Computed values

Formula; Symmetry; System; observed; Functional; Computed smallest valence-to-conduction band gap at the same k-point [eV]
beta-gallium oxide(100); C2/m; slab thickness = 11.9 Å; bulk Ga2O3 (β, C2/m): smallest direct gap = 4.9 eV (ARPES); HSE06@PBE; 3.969
hexagonal zinc telluride(101̄0); P6₃mc; slab thickness = 11.3 Å; ZnTe (P63mc): band gap = 2.3 eV (nanostructure, micro-photoluminescence of single nanowires at room temperature); HSEsol; 2.368